Calculated properties

Crystal	Space group	Case	Method	Remark	Result	measured
ZrMo6O20	P-1	-	r²SCAN	-	electronic part of the relative permittivity (ε_el) 4.71; frequency of the softest optical mode at the Brillouin-zone center 30 cm⁻¹; highest Γ-point phonon frequency including LO–TO splitting 1024 cm⁻¹; out-of-plane static relative permittivity ε_r 17.51	-
TiSi39C40	Pm, monoclinic	(100) facet	r²SCAN	may be polar	specific surface energy 3.30 J m⁻²	-
Nb2VMo2ReAl2	C2	-	r²SCAN	-	total magnetic moment per atom 0.04 μB/atom	-
V2O3F	P4/m	-	r2SCAN+U	-	total magnetic moment per atom 0.50 μB/atom	-
In3LiSe4	Pm-3m, cubic	-	linear response in r2SCAN	-	λ 0.54	-
LiSrS	P4/nmm	-	r²SCAN	-	bulk modulus B 30 GPa	-
Cs2Hf3O8	P2_1/m, monoclinic	-	r2SCAN0	-	computed smallest direct gap 4.58 eV; density ρ 6.50 g/cm3; signed distance to the hull of all other phases (positive above) 61 meV atom⁻¹	-
AlInAg2Te4	I-4, tetragonal	-	phonons at Γ and the response to a field (r2SCAN+rVV10)	-	static relative permittivity supplied to AMSET 10.7; effective polar phonon frequency in energy units 22 meV	-
Cu2Ga3AsSe2S2	I-4m2	bands: hse06, direction: fastest, kelvin: 300, field: 100, length: 50	ensemble Monte Carlo (on r2SCAN's valleys corrected by HSE06)	-	electron v_d,max 1.76 10⁷ cm/s; electric field to reach 90% of the maximum electron drift velocity 10 kV/cm; electric field at peak electron drift velocity 14 kV/cm; drop in electron drift velocity from its peak to its value at twice the peak field 26 %; electron v_d (100 kV/cm) 0.85 10⁷ cm/s; average electron energy at 100 kV/cm 0.658 eV	-
CaV2O6	C2/c	-	r2SCAN+U	-	formation energy from the elements -2.68 eV per atom	CaV2O6 (C2/m): formation enthalpy -2329 kJ/mol (298 K, Kubaschewski's thermochemical tables)
Ca4CoHf5Ti5TaO28	P1	-	HSE	-	computed electronic band gap 4.31 eV	-
CoFeSi2	R3, rhombohedral	-	r²SCAN	-	density ρ 6.63 g/cm3; signed distance to the hull of all other phases (positive above) -8 meV atom⁻¹; cohesive energy 5.07 eV per atom; D(E_F) 0.07 per eV per atom	-
AlNb3C2	P6_3/mmc, hexagonal	-	r²SCAN	-	total magnetic moment per atom 0.00 μB/atom	-
Hg3MgTe4	I-42m, tetragonal	temperature: 300	Boltzmann equation in r2SCAN+rVV10	-	⟨Γ/ω⟩ (phonon BTE, r2SCAN, 300 K) 8.91 %	-
Cr2Mg3Si3O12 garnet	-	-	r2SCAN+U	the magnetic order is undecided	total magnetic moment per atom 0.00 μB/atom	-
GaRh2TaGe4	P-4n2, tetragonal	-	GGA-PBEsol	-	modulus of elasticity in shear 57 GPa; Young modulus 151 GPa	-
InK3P2	Ibam, orthorhombic	-	r2SCAN+rVV10	-	density ρ 2.65 g/cm3; signed distance to the hull of all other phases (positive above) -20 meV atom⁻¹; cohesive energy 2.62 eV per atom	density 2.58 g/cm³ (orthorhombic, X-ray density)
AgBaSb	P6_3/mmc, hexagonal	temperature: 900, bands: hse06, carriers: holes, doping: 19	strained cells' stresses (r2SCAN)	-	longitudinal elastic modulus (AMSET input) 81 GPa	-
PbAgO2	R-3m, rhombohedral	-	r²SCAN	-	total magnetic moment per atom 0.00 μB/atom	-
SnHgS	P2_1/m, monoclinic	-	r2SCAN+rVV10	-	computed electronic band gap 0.00 eV	-
CsW2(NO2)F14	P-1	(111) surface	r2SCAN+rVV10	perhaps lowered by a distortion	specific surface energy 0.92 J m⁻²	-
bismuth oxide (Bi2O3)	Ia-3, cubic	-	r²SCAN	-	cell volume per atom 17.1 Å³/atom	Bi2O3 (P-421c): volume 16.88 Å³/atom (diffraction)
HgBi2O4	C2/m, monoclinic	-	r2SCAN+rVV10	-	cell volume per atom 16.4 Å³/atom	-
Al2AuCuTe4	I-4, tetragonal	temperature: 300	r2SCAN+rVV10	-	lattice thermal conductivity κ_L in the c direction at 300 K from the phonon BTE with the r2SCAN functional 1.15 W/(m K)	-